DFT results

Compound & Space group & Case & Theory & Remark & Result & measured \\
\hline
tetragonal SnS$_{2}$ (tin sulfide) & I$\bar{4}$2d & +1.2% biaxial strain in the (001) plane & WC & - & volume 27.8 Å^3/atom & - \\
hexagonal PbSe (lead selenide) & P6$_{3}$/mmc & - & r2SCAN meta-GGA & - & frequency of the lowest Γ-point optical mode (negative values denote imaginary frequencies) 14.17 cm^-1 & - \\
rhombohedral Zn$_{2}$PBr & R3m & +1% biaxial strain in the (0001) plane & DFT-LDA & - & E$_{strain}$ 1.820 meV/atom; ⟨σ$_{∥}$⟩ (tension positive) 1.500 GPa & - \\
Sb$_{4}$S$_{3}$Te$_{3}$ & - & 2D form, +2% biaxial strain in its plane & DFT (PBE) & doubtful & VBM depth below vacuum 6.01 eV & - \\
trigonal LiBSe$_{2}$ & P3m1 & - & DFT-LDA & - & lattice parameter a 3.505 angstrom; cell parameter along the c axis 6.462 angstrom; mass density 4.242 g cm⁻³; mean NN distance 2.080 angstrom & - \\
HfPtSi & F-43m & - & DFT (PBEsol) & - & reciprocal of the direction-averaged inverse hole effective mass 0.421 m_e & - \\
cubic Mn-Rh-Ni-Sn compound MnRhNiSn & F$\bar{4}$3m & at 20 GPa & DFT (PBE) & - & total magnetic moment per atom 1.03 μB/atom & MnRhNiSn (L2_1 Heusler, Fm-3m) at ambient pressure: saturation moment per atom = 1.01 μB \\
orthorhombic ZrTaMo$_{2}$Si$_{4}$ (zirconium tantalum molybdenum silicide) & Pmm2 & - & PET-OMat-S (machine-learned potential) & without LO-TO splitting & highest Γ-point phonon frequency 389 cm^-1 & - \\
Ta2ZnSn & Pmmm & -0.8% biaxial strain in the (001) plane & PET-OMAD-S (machine-learned potential) & - & E$_{strain}$ 1.951 meV/atom; ⟨σ$_{∥}$⟩ (tension positive) -2.316 GPa & - \\
tetragonal Co-Al compound CoAl$_{3}$ & P4/mmm & - & SCAN & - & average DOS within approximately ±0.2 eV of the Fermi level 0.410 states/eV per atom; average Fermi velocity 6.449 10⁵ m/s & - \\
2H beta-GaSe & - & - & PBE+D3(BJ) & - & incompressibility 31 GPa & GaSe (P-6m2): bulk modulus = 34 GPa (give or take 2, by compression) \\
monoclinic In$_{4}$N$_{2}$PSb & Cm & - & DFT (PBEsol) & - & formation energy per atom 0.21 eV/atom & - \\
hexagonal Ni-Pt-Au compound NiPtAu$_{2}$ & P$\bar{6}$m2 & on the lattice of PdPtAu2 & DFT-LDA & - & average DOS within approximately ±0.2 eV of the Fermi level 1.006 states/eV per atom; average Fermi velocity 3.448 10⁵ m/s; degree of spin polarisation around E$_{F}$ -46.91 %; highest spin moment of any atom 0.348 Bohr magnetons & - \\
orthorhombic AgCuO (silver copper oxide) & Cmcm & - & DFT (PBEsol) & - & mass density 7.862 g cm⁻³; mean NN distance 2.009 angstrom; lattice parameter a 4.647 angstrom; unit-cell parameter b 5.877 angstrom; average Ag-site bond length (4 nearest neighbors) 2.489 angstrom & - \\
24R-SiC & R3m & +1% biaxial strain in the (0001) plane & DFT-LDA & - & electron band mass 0.42 m_e & unstrained SiC (alpha, wurtzite, P63mc): electron mass = 0.6 m_e (300 K) \\
tetragonal Zn$_{4}$P$_{2}$S & P4/mmm & - & DFT (PBEsol) & doubtful: it includes the strain energy of another functional's geometry & formation energy per atom 0.00 eV/atom & - \\
hexagonal LiO & P63/mmc & +0.75% biaxial strain in the (0001) plane & PBE0@PBE & - & theoretical smallest direct gap 5.248 eV & unstrained LiO (P63/mmc): optical gap = 3.0 eV (powder, 295 K, UV/Vis diffuse reflectance) \\
orthorhombic SbB$_{5}$N$_{6}$ & Amm2 & - & PBE+D3(BJ) & - & volume 10.4 Å^3/atom & - \\
HfNb5C5 & Cm & - & DFT (PBEsol) & - & formation energy per atom -0.78 eV/atom & - \\
tetragonal TiWO$_{5}$ (titanium tungsten oxide) & I4mm & - & DFT-LDA & - & lattice parameter a 5.103 angstrom; cell parameter along the c axis 9.188 angstrom; mass density 4.327 g cm⁻³; minimum first-shell coordination distance d$_{min}$ of Ti 1.849 angstrom; distance from titanium to the furthest atom in its first coordination sphere 1.873 angstrom & - \\
monoclinic SrZn$_{2}$N$_{2}$ (strontium zinc nitride) & P2/m & - & optB88-vdW & - & theoretical band gap E$_{g}$ 0.00 eV & SrZn2N2 (P-3m1): band gap = 1.6 eV (powder) \\
tetragonal SrCaZr$_{2}$O$_{6}$ (strontium calcium zirconium oxide) & P4/mmm & - & DFT-LDA & - & formation energy per atom -3.58 eV/atom & - \\
W3MoSi8 & P2/m & - & DFT (PBE) & - & lattice parameter a 4.553 angstrom; unit-cell parameter b 4.566 angstrom; cell parameter along the c axis 7.902 angstrom; mass density 8.816 g cm⁻³; mean NN distance 2.611 angstrom; angle between the a and c axes of the conventional cell 90.22 deg & - \\
hexagonal YMg$_{3}$Si$_{2}$ (yttrium magnesium silicide) & P6/mmm & at 0.5 GPa & PET-MAD-S 1.6 (machine-learned potential) & - & volume 20.5 Å^3/atom & - \\